crystal; space group; theory; G_iso [GPa]; Young's modulus of a randomly oriented polycrystal [GPa]; isotropic transverse contraction ratio; elastic modulus C11 [GPa]; elastic modulus C12 [GPa]; elastic modulus C13 [GPa]; experiment
BaMgF4; Cmc21; LAK; 35.5; 89.4; 0.260; 143; 35.3; 68.7; shear modulus 33.18 GPa (orthorhombic, 293 K, Hill average of single-crystal constants, ultrasonic pulse), Poisson's ratio 0.269 (orthorhombic, 293 K, Hill average of single-crystal constants, ultrasonic pulse)
delafossite CoPdO2; -; r2SCAN+U; 97.8; 257; 0.312; 350; 129; 134; -
rutile MnF2; P42/mnm; r2SCAN+D4; 28.1; 77.0; 0.370; 109; 92.7; 81.5; shear modulus 30 GPa (single crystal, Voigt-Reuss-Hill average of measured single-crystal constants), Poisson's ratio 0.341 (rutile, 300 K, Hill average of single-crystal constants, pulse ultrasonic), C11 103 GPa (rutile, single crystal, ultrasonic light diffraction), C12 81.6 GPa (rutile, single crystal, ultrasonic light diffraction), C13 70.9 GPa (295 K, average of earlier room-temperature measurements)
EuB6; Pm-3m; vdW-DF3-opt2; 108; 264; 0.223; 448; 14.6; 14.6; C11 415 GPa (single crystal, 200 K, ultrasonic), C12 42 GPa (single crystal, 200 K, ultrasonic)
chalcopyrite ZnGeAs2; -; HSEsol; 45.2; 113; 0.248; 116; 53.0; 54.5; -
cubic CdF2; -; LAK; 37.9; 102; 0.352; 194; 76.5; 76.5; shear modulus 32.62 GPa (fluorite, 295 K, Hill average of single-crystal constants, ultrasonic pulse), Poisson's ratio 0.36 (fluorite, 295 K, Hill average of single-crystal constants, ultrasonic pulse), C11 184 GPa (cubic), C12 66.2 GPa (fluorite, single crystal, 295 K)
TbB4; P4/mbm; vdW-DF3-opt2; 149; 354; 0.183; 455; 82.4; 40.0; -
antifluorite Mg2Sn; Fm-3m; PBE0; 34.9; 83.8; 0.199; 87.3; 25.9; 25.9; shear modulus 34.2 GPa (single crystal, isotropic average of measured single-crystal elastic constants), C11 82.4 GPa (300 K), C12 20.8 GPa (300 K)